First-principles data

formula, space group, experiment, functional, formation energy [eV per atom]
PbMg23Zn8S32, P-42m, -, r2SCANh, -1.45
Ru16AgSi15, "Fm-3m, #225", -, DFT-r2SCAN, -0.57
Ni2PtSi, "I4/mcm, #140", -, DFT-r2SCAN, -0.49
Sc2Ti2O7, "Fd-3m, #227", -, r2SCAN+rVV10, -3.56
CaMg2Bi2, P3m1, -, DFT-r2SCAN, -0.48
CaCo7B16O32, "C2, #5", -, r2SCAN+U, -2.34
Zr2CuGa3, Cm, -, r2SCAN+rVV10, -0.61
MgTe (magnesium telluride), "F-43m, #216", "MgTe (wurtzite (B4), P63mc): formation enthalpy = -208 kJ/mol, or -1.08 eV/atom (298 K)", r2SCAN+rVV10, -1.03
CuAu-ordered copper indium disulfide, -, "CuInS2 (I-42d): formation enthalpy = -222 kJ/mol (give or take 0.034, from 902 to 1,110 K, by Knudsen-cell mass spectrometry)", r2SCAN+rVV10, -0.63
Cu8MgZn15Al8S32, I-4, -, B3LYP, -1.09
BaTeS3, "Pnma, #62", -, DFT-r2SCAN, -1.07
Li2O, P42/mnm, "Li2O (cubic, Fm-3m): formation enthalpy = -597.9 kJ/mol, or -2.066 eV/atom (298.15 K)", DFT-r2SCAN, -1.91